We ran DFT (r2SCAN) on the cobalt gallium germanide Co₂Ga₂Ge (P-3m1) and found that its formation energy is -0.15 eV/atom. When the sodium thallium thorium telluride NaTl₃Th₂Te₆ (C2/m) is calculated with r2SCAN+rVV10, the formation energy is -1.03 eV/atom. Measurements on La2Zr2O7 (Fd-3m) find a formation enthalpy of -4102 kJ/mol (powder, 298 K, high-temperature oxide melt drop solution calorimetry). We ran hybrid DFT (HSE06) on La2Zr2O7 (Fd-3m) and found that its formation energy is -3.65 eV/atom. We ran DFT (r2SCAN) on intermetallic TbPdCu₄ (P-6m2) and found that its formation energy is -0.33 eV/atom. When the cesium silver gallium fluoride Cs₂AgGaF₆ (R-3m) is calculated with HSE06+D3, the formation energy is -2.60 eV/atom. We ran r2SCAN+U on the calcium manganese oxide Ca₂Mn₃O₈ (C2/m) and found that its formation energy is -2.43 eV/atom. When intermetallic Au₃In₂Ga (Cmcm) is calculated with DFT (r2SCAN), the formation energy is -0.25 eV/atom. When Ag₃SbSe₂S₂ (C2) is calculated with r2SCAN+rVV10, the formation energy is -0.14 eV/atom.